DFT results

tetragonal lithium copper indium selenide (LiCuIn2Se4) (space group I-42m, No. 121), neutral vacant selenium site (VSe), 32-atom cell, from the pure elements / HSE06 hybrid DFT (remark: doubtful: it includes the strain energy of another functional's geometry) / formation energy: 2.7 eV
tetragonal strontium gold arsenide (SrAu4As2) (space group P42/mnm, No. 136), neutral antisite gold on the arsenic sublattice (AuAs), 28-atom cell, from the pure elements / r2SCAN meta-GGA / formation energy: 0.0 eV
InFeTa2O8 (space group Cm) / WC / largest spin moment on one atom: 3.957 μB
triclinic Al3 As1 Ga3 P5 (space group P1, No. 1) / PET-OMAD-S (machine-learned potential) / bulk modulus: 77 GPa
orthorhombic magnesium zinc oxide (MgZn3O4) (space group Cmmm, No. 65), cadmium atom occupying a zinc lattice site (CdZn) (site 2 of 2), 1 in 12 / r2SCAN meta-GGA / substitution energy: 1.3 eV
double perovskite LiLa2ReO6 / r2SCAN meta-GGA (remark: doubtful: differences from other cells or methods may come from unequal k-meshes, smearings or other settings) / largest spin moment on one atom: 1.033 μB
tetragonal Ti-Ta-Bi compound Ti2TaBi (space group P4/mmm, No. 123) / r2SCAN meta-GGA / formation energy: -0.1 eV per atom
rhombohedral Ge2 Se1 Te1 (space group R3m, No. 160), two-dimensional structure, 2 layers / rev-vdW-DF2 (remark: doubtful) / work function: 3.7 eV
trigonal Ti-Rh-Cu compound Ti2Rh3Cu (space group P-3m1, No. 164), (10-10)-oriented surface, 7.4 Å film / SOGGA / work function: 4.1 eV
tetragonal Gd-Ag-Zn compound Gd2AgZn (space group P4/mmm, No. 123), (1 1 0)-oriented surface, 5.1 Å film / PBEsol+U+SOC / density of states within about 0.2 eV of the Fermi level: 1.246 states/eV per atom / largest spin moment on one atom: 7.093 μB / largest orbital moment on one atom, in size: 0.016 μB
tetragonal W-Fe-Pt compound WFePt2 (space group P4/mmm, No. 123), (1 1 0)-oriented surface, 7.7 Å film / r2SCAN+rVV10 / work function: 5.0 eV
cubic Po1 Ra1 (space group Fm-3m, No. 225), (1 1 0)-oriented surface, 12.9 Å film / HSE12 / calculated band gap: 1.7 eV
rhombohedral potassium gadolinium sulfide (KGdS2) (space group R-3m, No. 166) / DD-r2SCANH / calculated widest gap near the Fermi level: 3.456 eV / calculated gap between filled and empty levels: 3.456 eV / largest spin moment on one atom: 7.029 μB [lab value: KGdS2 (R-3m): band gap 3.76 eV (doped, band edge in photoluminescence excitation)]
tetragonal Mg-La-In compound MgLa12In3 (space group P4/mmm, No. 123) / PET-OMat-S (machine-learned potential) / shear modulus (Hill average): 16.08 GPa / Young's modulus (Hill average): 41.67 GPa / elastic constant C11: 48.41 GPa / elastic constant C12: 27.09 GPa / elastic constant C13: 27.23 GPa / elastic constant C33: 46.15 GPa
monoclinic gold indium antimonide (Au4InSb3) (space group Cm, No. 8) / PET-OMat-S (machine-learned potential) / shear modulus (Hill average): 18.15 GPa / Young's modulus (Hill average): 50.34 GPa / highest zone-centre vibration of the computed cell: 129.7 cm⁻¹ / Poisson's ratio (Hill average): 0.387 / longitudinal speed of sound in a polycrystal: 2.922 km/s / transverse speed of sound in a polycrystal: 1.257 km/s
SiO2 (space group Cmc21), neutral Ar interstitial, 24-atom cell / DD-r2SCANH / calculated widest gap near the Fermi level: 10.80 eV / calculated gap between filled and empty levels: 10.80 eV [lab value: undoped SiO2 (phase not stated): band gap 9.0 eV (indirect)]